Simulation summary

RhTeBr [R3m, #160] by r2SCAN+rVV10 → lattice constant a 3.728 Å, lattice constant c 18.86 Å, density 6.810 g/cm³, mean distance to the nearest neighbour 2.600 Å, mean distance from Rh to its 6 nearest neighbours 2.616 Å
Ba3PtO4 [I4/mmm], Fe substituting for Pt, 1 in 4 by r2SCAN → lattice constant a 6.350 Å, lattice constant c 7.184 Å, mean distance from the doped site to its 4 nearest neighbours 1.902 Å, change in volume per atom -0.585 %
distrontium stannate [Cmce, #64], substitutional Sc impurity at the Sn site, x_Sc = 25% by r2SCAN → lattice constant a 5.718 Å, lattice constant b 12.56 Å, lattice constant c 5.805 Å, mean distance from the doped site to its 6 nearest neighbours 2.075 Å, change in volume per atom 0.132 %
Fr3IrF6 [Fm-3m, #225] by HSE06 → lattice constant a 9.766 Å, density 6.955 g/cm³, mean distance to the nearest neighbour 2.391 Å, shortest distance between two atoms 2.011 Å
La5Ir2Zn5, film, in (100) orientation,, thickness t ≈ 12 Å (ordered-cell indices) by PBEsol → lattice constant a 4.392 Å, lattice constant b 11.31 Å, mean distance to the nearest neighbour 2.679 Å, height between the outermost atoms 10.54 Å
Mg3RhIn3 [P6_3/mmc, #194], substitutional Ga impurity at the In site, 1-in-12 replacement by r2SCAN → lattice constant a 8.627 Å, lattice constant c 4.431 Å, mean distance from the doped site to its 11 nearest neighbours 3.049 Å, change in volume per atom -1.334 %
Ti2Sn [P6_3/mmc, #194] by r2SCAN → lattice constant a 4.731 Å, lattice constant c 5.618 Å [expt.: a = 4.653, c = 5.7 Å (Ni2In type)]
RhPtNiAl3 [P4mm] by r2SCAN → lattice constant a 2.940 Å, lattice constant c 9.111 Å, density 9.229 g/cm³, mean distance to the nearest neighbour 2.544 Å, shortest distance between two atoms 2.499 Å
Zr3AlN [Cmcm, #63] by r2SCAN → lattice constant a 3.372 Å, lattice constant b 11.55 Å, lattice constant c 8.987 Å, density 5.973 g/cm³, mean distance to the nearest neighbour 2.395 Å, shortest distance between two atoms 2.264 Å [expt.: a = 3.369, b = 11.498, c = 8.982 Å (single crystal, single-crystal X-ray diffraction, on the paper's own axes)]
Y6In2N [Fm-3m, #225] by r2SCAN → lattice constant a 9.715 Å
LaRh2Zn5 [Immm, #71] by r2SCAN → lattice constant a 4.013 Å, lattice constant b 7.475 Å, lattice constant c 9.278 Å, density 8.014 g/cm³, mean distance to the nearest neighbour 2.550 Å, shortest distance between two atoms 2.456 Å
SrPd6Sb4 [P-6m2, #187], substitutional Eu impurity at the Sr site, 1-in-6 replacement by PBEsol → lattice constant a 7.621 Å, lattice constant c 4.229 Å, mean distance from the doped site to its 12 nearest neighbours 3.341 Å, change in volume per atom -0.175 %
CoPd2Ni5 [R3m], Ag substituting for Ni (site 4 of 5), 5% Ag by PBEsol → lattice constant a 2.577 Å, lattice constant c 49.36 Å, mean distance from the doped site to its 12 nearest neighbours 2.601 Å, change in volume per atom 1.631 %
CaPd2Zn2 [I4/mmm] by r2SCAN → lattice constant a 4.142 Å, lattice constant c 21.56 Å, density 6.890 g/cm³, mean distance to the nearest neighbour 2.636 Å, shortest distance between two atoms 2.490 Å
Tb2B2C3 [Cmmm] by PBEsol → lattice constant a 3.325 Å, lattice constant b 13.18 Å, lattice constant c 3.621 Å, density 7.861 g/cm³, mean distance to the nearest neighbour 1.725 Å, shortest distance between two atoms 1.335 Å [expt.: a = 3.412, b = 13.699, c = 3.669 Å (single crystal, single-crystal X-ray diffraction, on the paper's own axes)]
Be12Nb [I4/mmm, #139] by r2SCAN → lattice constant a 7.332 Å, lattice constant c 4.187 Å [expt.: a = 7.357, c = 4.247 Å (X-ray diffraction)]
silver zinc phosphate [I-4, #82], substitutional Sn impurity at the P site, 1-in-5 replacement by r2SCAN → lattice constant a 5.186 Å, lattice constant c 7.508 Å, mean distance from the doped site to its 4 nearest neighbours 1.948 Å, change in volume per atom 1.699 %
SiO2 [P212121], Te substituting for Si (site 1 of 2), 1 in 8 by r2SCAN → lattice constant a 7.351 Å, lattice constant b 6.621 Å, lattice constant c 7.303 Å, mean distance from the doped site to its 4 nearest neighbours 1.946 Å, change in volume per atom 3.035 %
U2RhC2 [I4/mmm], Si substituting for C, 1 in 10 by PBEsol → lattice constant a 3.462 Å, lattice constant c 12.41 Å, mean distance from the doped site to its 6 nearest neighbours 2.590 Å, change in volume per atom 3.255 %
Y4SnTe4 [C2/m, #12] by r2SCAN → lattice constant a 14.63 Å, lattice constant b 4.380 Å, lattice constant c 10.77 Å, β of the conventional cell 120.1 °
Sc3Ge2 [R-3, #148], substitutional Ti impurity at the Sc site (13-fold site), 1-in-18 replacement by r2SCAN → lattice constant a 8.012 Å, lattice constant c 16.72 Å, mean distance from the doped site to its 13 nearest neighbours 3.045 Å, change in volume per atom -1.274 %
RuCuAl3 [I4mm], Fe substituting for Ru, 1 in 5 by PBEsol → lattice constant a 3.107 Å, lattice constant c 13.86 Å, mean distance from the doped site to its 14 nearest neighbours 2.738 Å, change in volume per atom -0.982 %
KH3Cu2Se2O10 [C2/m, #12] by r2SCAN → lattice constant a 9.128 Å, lattice constant b 6.422 Å, lattice constant c 7.898 Å
Co2NiGa3 [P4/mmm, #123], substitutional Cu impurity at the Co site, 1-in-8 replacement by r2SCAN → lattice constant a 2.792 Å, lattice constant c 9.065 Å, mean distance from the doped site to its 14 nearest neighbours 2.666 Å, change in volume per atom 1.000 %